Computed values

r²SCAN gives the (201) surface of TiMo2B2 [P4/mbm] (remark: on (201), with the saddle 0.55 eV below the gas) a barrier to splitting gaseous H2O in r2SCAN of 0.00 eV.

r2SCAN+rVV10 predicts that ZnGeSbAs [Cc] has a net moment of 0.00 μB per atom.

r2SCAN for the defects, against the other code's G0W0 band edges gives LiTaO2 [P63/mmc] a n-type doping limit below G0W0's conduction-band bottom of 1.18 eV.

GGA-PBEsol predicts that V<sub>3</sub>GaN(1 3 1) surface [Cmcm] has a surface energy of 2.37 J/m².

r²SCAN predicts that AgTaO<sub>3</sub> [R-3c] has a computed band gap of 2.34 eV.

r2SCAN for the defects, against the other code's G0W0 band edges predicts that InAlS<sub>3</sub> [P6<sub>1</sub>] has a p-type doping limit above G0W0's valence-band top of 1.45 eV and a n-type doping limit below G0W0's conduction-band bottom of 0.06 eV.

Experimentally, HoTiGe (P4/nmm) has a volume of 20.34 Å³/atom (diffraction). LDA predicts that HoTiGe [P4/nmm] has a volume of 19.4 Å³ per atom.

r²SCAN gives Y<sub>15</sub>RuAu<sub>16</sub>(1 1 0) surface [Fm-3m] a surface energy of 1.00 J/m².

r2SCAN, against HSE06's band edges predicts that Cl<sub>i</sub> in SrLaAl<sub>3</sub>O<sub>7</sub> [Cmm2] has a defect's donor level, below the conduction-band bottom of 4.42 eV, a defect's deepest level, from the nearer band edge of 1.68 eV and a defect's acceptor level, above the valence-band top of 1.68 eV.

r2SCAN+rVV10 predicts that Cu<sub>2</sub>CdGeTe<sub>4</sub> [Pmn2<sub>1</sub>] has a shear modulus of 22 GPa and a Young's modulus of 59 GPa.

r2SCAN+rVV10 predicts that Bi<sub>2</sub>Sn<sub>2</sub>Te<sub>5</sub>(0001) surface [P-3m1] has a surface energy of 0.15 J/m².

r²SCAN predicts that RhPtBeZn [F-43m] has a computed band gap of 0.00 eV.

r2SCAN+rVV10 predicts that PdTe7Se32 [P1] has a net moment of 0.00 μB per atom.

r²SCAN predicts that CuHf<sub>4</sub>N<sub>3</sub> [R-3m] has a volume of 13.2 Å³ per atom.

r2SCAN+rVV10 predicts that Zr<sub>2</sub>BS [R-3m] has a bulk modulus of 148 GPa.

r2SCAN+rVV10 predicts that Rb<sub>2</sub>Mo(O<sub>2</sub>)<sub>4</sub> [P2<sub>1</sub>/c] has a shear modulus of 12 GPa and a Young's modulus of 32 GPa.

r2SCAN+rVV10 gives Cd<sub>3</sub>BeTe<sub>4</sub> [P-43m] a density of 5.71 g/cm³, an energy above competing phases of 30 meV/atom and a cohesive energy of 2.71 eV/atom.

In the lab, V3O7 (C2/c) shows a density of 3.61 g/cm³. r²SCAN predicts that V<sub>3</sub>O<sub>7</sub> [I4/mmm] has a density of 3.80 g/cm³, an energy above competing phases of 5 meV/atom, a cohesive energy of 5.92 eV/atom and a states at Fermi level of 0.11 per eV per atom.

r²SCAN gives Sr<sub>3</sub>ZnTa<sub>2</sub>O<sub>9</sub> [P-3m1] a bulk modulus of 162 GPa.

HSE gives Hg<sub>2</sub>CdTe<sub>2</sub>Se [Imm2] a computed least direct gap of 0.37 eV.

As measured, Bi2PdO4 (P4/ncc) has a density of 8.937 g/cm³ (tetragonal, Bi2CuO4 type, X-ray density, X-ray diffraction). r²SCAN predicts that Bi<sub>2</sub>PdO<sub>4</sub> [P4/ncc] has a density of 8.77 g/cm³, an energy above competing phases of -15 meV/atom and a cohesive energy of 3.96 eV/atom.

r²SCAN gives the (102) surface of Ti2MoZn [P4/mmm] a work function of 4.40 eV.

r2SCAN+rVV10 predicts that AuCu3-type ThSn<sub>3</sub> [Pm-3m] has an energy of formation of -0.47 eV per atom.

HSE06+D3 gives BaGa<sub>2</sub>GeS<sub>6</sub> [P1] an energy of formation of -1.13 eV per atom.